Simulation summary

At the WC level, Zn2SSe (space group F-43m, No. 216) (remark: doubtful: it includes the strain energy of another functional's geometry) shows a configurational energy (R3m ordering taken as zero) of 0.012 meV per atom. At the PBEsol level, In3O4Cl (space group P4/mmm, No. 123) shows a lattice parameter along the a axis of 3.837 angstrom, a lattice parameter c of 8.354 angstrom, a density ρ of 5.994 g/cm³ and a mean nearest-neighbour (NN) spacing of 2.278 angstrom. According to PBE, W5Mo3 (space group P2) has a near-Fermi-level density of states (DOS, window half-width ≈ 0.2 eV) of 0.507 states/eV per atom. At the PBE level, Ag3In3Sn2 (space group Pmm2) shows a V/N of 24 Å³/atom. According to LDA, Ti2GeSi3 (space group C2, No. 5) (+0.75% shear strain between [100] and [010]) has a near-Fermi-level density of states (DOS, window half-width ≈ 0.2 eV) of 0.382 states/eV per atom, a total energy per atom referenced to zero strain of 0.292 meV per atom and a τ_shear of 0.890 GPa. According to LAK, Hf2SeTe3 (space group P3m1, No. 156) (remark: doubtful: it includes the strain energy of another functional's geometry) has an enthalpy of formation of -0.8 eV per atom. According to r2SCAN, SrAl2ZrO6 (space group P4/mmm, No. 123) (at 6 GPa) has a lattice parameter along the a axis of 3.652 angstrom, a lattice parameter c of 7.308 angstrom, a density ρ of 5.603 g/cm³, a mean nearest-neighbour (NN) spacing of 1.963 angstrom, a shortest Al–X distance (X in the first shell) of 1.808 angstrom and a distance from Al to its farthest first-shell neighbor of 1.846 angstrom. At the r2SCAN level, strontium titanium oxide (space group Amm2, No. 38) (+0.8% uniaxial strain along [100]) shows a total energy per atom referenced to zero strain of 0.661 meV per atom and a uniaxial tensile stress (negative in compression) of 2.203 GPa. At the PBE level, ZrTaSi2 (space group R-3m, No. 166) (remark: without LO-TO splitting) shows a highest Γ-point phonon frequency of 361 1/cm. At the rSCAN level, a 2D sheet of AlIn4GaTe3Se3 (-0.75% biaxial strain in its plane) (remark: doubtful) shows an ionization potential (IP) of 5.8 eV. At the LAK level, HfTiB2 (space group Pmc21, No. 26) (remark: doubtful: it includes the strain energy of another functional's geometry) shows an enthalpy of formation of -0.8 eV per atom. According to PET-OMat-S (machine-learned potential), Cu2NiIn (space group F-43m, No. 216) has a lowest q = 0 optical phonon frequency ν_opt (minus sign if imaginary) of 140.3 1/cm. According to PBE+D3, wurtzite ZnO (space group P63mc) (-1.5% uniaxial strain along [11-20]) has a lowest q = 0 optical phonon frequency ν_opt (minus sign if imaginary) of 103.8 1/cm. Measurements on TiO2 (tetragonal) find a bulk modulus of 206 GPa (293 K, polycrystal average from single-crystal data). According to PBE, fluorite TiO2 (space group Fm-3m) has a bulk elastic modulus of 252 GPa. Experiment gives unstrained ZrTiO4 (alloy, Pbcn) a band gap of 3.65 eV (diffuse reflectance at room temperature). According to r2SCAN, ZrTiO4 (space group P-4m2) (on the lattice of GeTiO4) has a calculated min. direct gap of 3.056 eV. According to PET-MAD-S 1.6 (machine-learned potential), Mg2Zn3O5 (space group R3m, No. 160) has a V/N of 12 Å³/atom. As measured, Li3Ga2 (R-3m) has a volume of 15.30 Å³/atom (diffraction). According to PET-MAD-S 1.6 (machine-learned potential), Li3Ga2 (space group R-3m) has a V/N of 15 Å³/atom. In experiments on SiC (cubic, F-43m), the smallest direct gap is 6.0 eV (300 K). At the WC level, 6H-SiC (space group P63mc) shows a calculated min. direct gap of 3.046 eV. In experiments on VC (Fm-3m), the volume is 9.14 Å³/atom (diffraction). According to PET-OMat-S (machine-learned potential), B1 vanadium monocarbide has a V/N of 9 Å³/atom. According to r2SCAN, InSc3N4 (space group Pmm2, No. 25) (+3% biaxial strain in the (001) plane) has a lattice parameter along the a axis of 3.838 angstrom, a unit-cell parameter b of 4.689 angstrom, a lattice parameter c of 6.242 angstrom, a density ρ of 4.519 g/cm³, a mean nearest-neighbour (NN) spacing of 2.127 angstrom and a shortest Sc–X distance (X in the first shell) of 2.084 angstrom. As measured, InN (P63mc) has a formation enthalpy of -17 kJ/mol. At the PBE+D3(BJ) level, cubic indium(III) nitride shows an enthalpy of formation of 0.0 eV per atom. At the PBEsol level, thallium manganese fluoride (space group Pm-3m, No. 221) (remark: not the ground state) shows an enthalpy of formation of -2.0 eV per atom. According to PBE, LiMo3S6 (space group P-3m1) (at 4.5 GPa) has a near-Fermi-level density of states (DOS, window half-width ≈ 0.2 eV) of 0.528 states/eV per atom. According to PBE, alpha-alane (aluminium hydride) (remark: doubtful) has a harmonic mean of the directional hole effective masses of 3.230 m0.